First-principles data

| compound | symmetry | system | functional | result | lab value |
|---|---|---|---|---|---|
| tetragonal AlNaSe2 | No. 140 | - | HSE06 | lattice constant a 7.643 Å; lattice constant c 6.335 Å; density 3.731 g/cm³; mean distance to the nearest neighbour 2.599 Å; shortest distance between two atoms 2.409 Å | a = 7.76, c = 6.16 Å (diffraction cell quoted from ICSD 44704) |
| orthorhombic perovskite GeO3Zn | - | Te substitutional on Zn (TeZn), sublattice concentration 1/8 | r2SCAN | lattice constant a 5.514 Å; lattice constant b 7.780 Å; lattice constant c 4.988 Å; mean distance from the doped site to its 4 nearest neighbours 2.009 Å; change in volume per atom 13.81 % | - |
| orthorhombic GaSb3Se6 | No. 36 | - | rVV10 | lattice constant a 11.36 Å; lattice constant b 14.07 Å; lattice constant c 7.028 Å | - |
| monoclinic Cu8Mg3Zn | No. 8 | Ag substitutional on Cu (AgCu) (site 3 of 4), sublattice concentration 1/24 | r2SCAN | lattice constant a 8.489 Å; lattice constant b 4.918 Å; lattice constant c 8.479 Å; mean distance from the doped site to its 6 nearest neighbours 2.556 Å; change in volume per atom 1.546 % | - |
| chalcopyrite AgAlSe2 | I-42d | Cd substituting for Al, 1 in 10 | r2SCAN | lattice constant a 6.003 Å; lattice constant c 11.06 Å; mean distance from the doped site to its 4 nearest neighbours 2.622 Å; change in volume per atom 1.189 % | - |
| cubic InLi2Ni | No. 216 | Co substitutional on Ni (CoNi), x_Co = 12.5% | r2SCAN | lattice constant a 6.173 Å; mean distance from the doped site to its 8 nearest neighbours 2.694 Å; change in volume per atom 0.858 % | - |
| monoclinic C2Hf4N5Zr3 | No. 8 | S substitutional on C (SC) (next to 3 Hf and 3 Zr), sublattice concentration 1/6 | r2SCAN | lattice constant a 5.656 Å; lattice constant b 3.265 Å; lattice constant c 18.71 Å; mean distance from the doped site to its 6 nearest neighbours 2.496 Å; change in volume per atom 1.714 % | - |
| CaGe2O5 | Pbam | Au substituting for Ca, 1 in 4 | HSE06 | lattice constant a 7.439 Å; lattice constant b 8.182 Å; lattice constant c 5.749 Å; mean distance from the doped site to its 8 nearest neighbours 2.500 Å; change in volume per atom 0.699 % | - |
| tetragonal As2Cs2MgPb | No. 115 | - | r2SCAN | lattice constant a 5.064 Å; lattice constant c 8.229 Å; density 5.093 g/cm³; mean distance to the nearest neighbour 3.226 Å; mean distance from As to its 4 nearest neighbours 2.907 Å | - |
| tetragonal Al3In4N7 | No. 119 | Ti substitutional on In (TiIn) (site 1 of 2), x_Ti = 25% | r2SCAN | lattice constant a 3.297 Å; lattice constant c 32.86 Å; mean distance from the doped site to its 4 nearest neighbours 1.973 Å; change in volume per atom -3.018 % | - |
| triclinic H3O6P2Rb | No. 2 | - | r2SCAN | lattice constant a 7.270 Å; lattice constant b 7.348 Å; lattice constant c 7.617 Å | - |
| monoclinic NOP | No. 9 | As substitutional on N (AsN), x_As = 6.25% | HSE06 | lattice constant a 6.697 Å; lattice constant b 6.715 Å; lattice constant c 4.636 Å; mean distance from the doped site to its 2 nearest neighbours 2.171 Å; change in volume per atom 3.074 % | - |
| monoclinic AsIn2P | No. 9 | - | r2SCAN | lattice constant a 14.71 Å; lattice constant b 8.495 Å; lattice constant c 7.355 Å | - |
| HfZrAsP | P-3m1 | Ti substituting for Hf, 1 in 8 | r2SCAN | lattice constant a 3.729 Å; lattice constant c 12.60 Å; mean distance from the doped site to its 6 nearest neighbours 2.614 Å; change in volume per atom -0.702 % | - |
| tetragonal Fe7Ir | No. 123 | Ni substitutional on Ir (NiIr), sublattice concentration 1/4 | PBEsol | lattice constant a 4.009 Å; lattice constant c 5.688 Å; mean distance from the doped site to its 8 nearest neighbours 2.449 Å; change in volume per atom -1.271 % | - |
| monoclinic AsCa2NZn | No. 11 | - | HSE06 | lattice constant a 6.736 Å; lattice constant b 3.846 Å; lattice constant c 8.008 Å; density 3.933 g/cm³; mean distance to the nearest neighbour 2.214 Å; β of the conventional cell 107.4 ° | - |